First-principles data

## cubic silicon diphosphate in Pa-3
PBE0 results
calculated Eg^dir: 8.75 eV

## TiBr4 in Pa-3
r2SCANh results
calculated Eg^dir: 3.82 eV

## zero-dimensional perovskite tetracesium lead hexabromide in R-3c, on the r2SCAN+rVV10 structure
G0W0 from r2SCAN results
calculated Eg^dir: 6.20 eV
lab value: optical gap = 3.9 eV (Pb2+ A-band transition energy)

## alpha-selenium(IV) oxide
rVV10 results
calculated Eg^dir: 3.38 eV

## orthorhombic Cs2ZnGe3Se8 in P212121
r2SCAN+D4 results
calculated Eg^dir: 1.76 eV
lab value: band gap = 2.31 eV (orthorhombic)

## rhombohedral MnPSe3 (manganese selenophosphate) in R-3, on the r2SCAN+rVV10 structure
G0W0 from HSE06 results
calculated Eg^dir: 3.07 eV
lab value: optical gap = 2.5 eV

## cubic ScF3 (scandium trifluoride) in Pm-3m
vdW-DF2 results
calculated Eg^dir: 6.53 eV

## orthorhombic CsYCdSe3 in Cmcm
r2SCANh results
calculated Eg^dir: 3.26 eV
lab value: optical gap = 2.54 eV (for light along the 11.1 Å axis, at an unstated temperature, by optical absorption, on a single crystal)

## Ca4GdO(BO3)3 in Cm
hybrid DFT (HSE06) results
calculated Eg^dir: 6.12 eV

## tetragonal La4InSbS9 in P41212
PBE0 results
calculated Eg^dir: 3.91 eV
lab value: optical gap = 2.07 eV

## chlorargyrite (silver(I) chloride)
HSE06+D3 results
calculated Eg^dir: 4.64 eV
lab value: smallest direct gap = 5.15 eV (single crystal, direct transition at zone centre)

## InCl3 in C2/m
DFT-PBEsol results
calculated Eg^dir: 3.73 eV